Computed values

crystal, symmetry, system, theory, result, observed
Ga₅Al₃N₈ (gallium aluminum nitride), R3m, -, PET-OMAD-S (machine-learned potential), directionally averaged lattice thermal conductivity κ_L at 300 K 101.0 W/(m K); lattice thermal conductivity perpendicular to the c axis at 300 K 125.7 W/(m K); lattice thermal conductivity in the c direction at 300 K 51.52 W/(m K); average κ_L at 300 K (isotopically pure) 112.6 W/(m K), -
TaTiHf₄Si₄ (tantalum titanium hafnium silicide), P4/m, -, hybrid DFT (HSE06), computed bandgap 0.0 eV, -
In₂NP, P3m1, (0001)-plane biaxial strain: -1.5%, SevenNet-0+D3(BJ) (machine-learned potential), lowest Γ-point phonon frequency excluding acoustic modes (imaginary reported as negative) 15.58 cm⁻¹, -
high-pressure hexagonal dilithium carbonate, -, -, DFT (r2SCAN), mean atomic volume 8 Å³/atom, Li2CO3 (C2/c): volume 9.74 Å³/atom (diffraction)